According to r2SCAN0, Au6Fr2Se3S in #8 has a calculated band gap of 3.34 eV.

At the B1WC level, Cd3Zn2Te5 in I-4m2 shows a calculated band gap of 1.58 eV. When Zn0.40Cd0.60Te (alloy, F-43m) is measured, the band gap is 1.84 eV (film, 4.5 K, exciton photoluminescence plus binding energy).

At the rev-vdW-DF2 level, PtS2 in P63mc shows a calculated band gap of 0.71 eV. In experiments on PtS2 (P-3m1), the band gap is 0.7 eV (powder, quoted from Hulliger).

At the r2SCAN0+SOC level, ordered Rb0.5Cs0.5Br in #166 shows a calculated band gap of 6.28 eV.

At the HSE level, NiCoS2 in P-4m2 (+1.5% uniaxial strain along [100]) (remark: doubtful: the cells may be in different spin or electronic states, so their differences needn't come from the stated change) shows a calculated band gap of 0.41 eV.

At the rVV10 level, Ba3Ti2O7 in Fmm2 (at 7.5 GPa) shows a calculated band gap of 1.97 eV.

At the MS0 level, MoZr3S4Se2Te2 in #1 shows a calculated band gap of 0.00 eV.

According to r²SCAN, Cd2Be2Se3Te in #6 has a calculated band gap of 1.15 eV.

According to HSE, SrCaAg2P2 in P-3m1 has a calculated band gap of 0.86 eV.

At the HSE level, Au2BaGeTe4 in #23 shows a calculated band gap of 0.58 eV.

At the GGA-PBEsol level, BiK2CsF6 in #146 shows a calculated band gap of 4.89 eV.

At the r2SCAN+SOC level, VTa2N3 in #190 shows a calculated band gap of 0.00 eV.

According to SCAN+rVV10, Zn4MgS4Se in #160 has a calculated band gap of 2.14 eV.

At the HSE level, AuPtNb2 in #139 shows a calculated band gap of 0.00 eV.

According to r²SCAN, TaCrAs2 in #164 has a calculated band gap of 0.00 eV.

According to RS-DDH, Ga4TeSeS2 in #160 has a calculated band gap of 1.28 eV.